Calculated properties

| crystal | space group | theory | result | measured |
|---|---|---|---|---|
| PtK2Te2 | Immm | DFT-HSE06 | calculated smallest direct band-gap energy Eg,dir 2.20 eV | - |
| K2OsO6H4 | I4mm | DFT-HSE06 | calculated smallest direct band-gap energy Eg,dir 2.10 eV | - |
| Al2BaSe2S2 | Cccm | DFT-HSE06 | calculated smallest direct band-gap energy Eg,dir 4.34 eV; density ρ 3.55 g/cc; energy above the lowest-energy combination of other phases 5 meV per atom | - |
| AlK3H6 | P2_1/c | DFT-HSE06 | calculated smallest direct band-gap energy Eg,dir 4.03 eV; density ρ 1.62 g/cc; energy above the lowest-energy combination of other phases 13 meV per atom | - |
| B2TeSe2 | Cmcm | DFT-HSE06 | calculated smallest direct band-gap energy Eg,dir 1.65 eV | - |
| Na2Ca2(CO3)3 | Amm2 | DFT-r2SCAN | calculated smallest direct band-gap energy Eg,dir 5.44 eV | optical gap = 6.05 eV (powder, UV cutoff edge in diffuse reflectance) |
| LuSr2SbO6 | R-3 | DFT-r2SCAN | calculated smallest direct band-gap energy Eg,dir 4.64 eV | - |
| SnCrF8 | Cmmm | DFT-HSE06 | calculated smallest direct band-gap energy Eg,dir 2.62 eV | - |